Computed values

Formula  Symmetry  System  observed  Method  Remark  Result
SrAu2ZnGa  I-4m2  -  -  PET-OMat-S (machine-learned potential)  -  formation energy -0.6 eV/atom
NiSe6Br2  P-1  -  -  r²SCAN  -  calculated smallest direct gap 0.751 eV
anticotunnite lithium oxide  -  [010] axis strained uniaxially by +0.5%  unstrained Li2O (Fm-3m): band gap = 8.0 eV  WC  -  calculated band gap 5.7 eV
HfO2 (hafnium oxide)  Pca2_1  -  HfO2 (phase not stated): refractive index = 2.08 (at 600 nm, 298 K)  HSE06+BSE  -  binding energy of the lowest direct exciton 0.577 eV; energy of the lowest bright exciton 5.726 eV; refractive index at 589 nm with excitons 2.252
FrCs3Cl4  Cmmm  -  -  N12  -  calculated smallest direct gap 4.961 eV
LaAlGe (lanthanum aluminum germanide)  P6/mmm  lattice fixed to that of LaGaGe  -  HSE  -  density of states within about 0.2 eV of the Fermi level 0.228 states/eV per atom
HgGa2Se2Te2  C2  -  -  HSE  -  calculated band gap 1.5 eV
HfCu2Zn  Fm-3m  -  -  rSCAN  -  density of states within about 0.2 eV of the Fermi level 0.303 states/eV per atom; mean Fermi velocity 6.451 10⁵ m/s
BaLa2O4  Cmcm  -  -  GGA-PBEsol  -  lowest optical phonon at the zone centre (negative if imaginary) 29.99 cm⁻¹
coesite (silica)  C2/c  +1% biaxial strain in (010), no Poisson relaxation  -  PET-OMat-S+D3(BJ) (machine-learned potential)  -  energy relative to the unstrained cell 1.962 meV/atom; mean in-plane stress, positive in tension 2.644 GPa
Sb2SSeTe  P2_1/m  biaxially strained by +1% in the (010) plane  -  r²SCAN+D3(BJ)  without LO-TO splitting  highest zone-center phonon frequency 269 cm-1
AgZnSH  R-3m  -  -  HSE  -  mean electron effective mass 0.77 m_e
Zn2Ge2P2SbAs  P1  +0.8% biaxial strain in the (001) plane  -  r²SCAN  without LO-TO splitting  highest zone-center phonon frequency 361 cm-1
Pb2HgZn3Te6  P3m1  -  -  optB86b-vdW  doubtful: it includes the strain energy of another functional's geometry  formation energy -0.2 eV/atom
CdPb2SeTe2  I-4m2  on the lattice of CdHg2SeTe2  -  PET-OMAD-S (machine-learned potential)  -  lowest optical phonon at the zone centre (negative if imaginary) -63.36 cm⁻¹
HgPb2ZnTe4  C2/m  -  -  DFT-LDA  -  density of states within about 0.2 eV of the Fermi level 0.270 states/eV per atom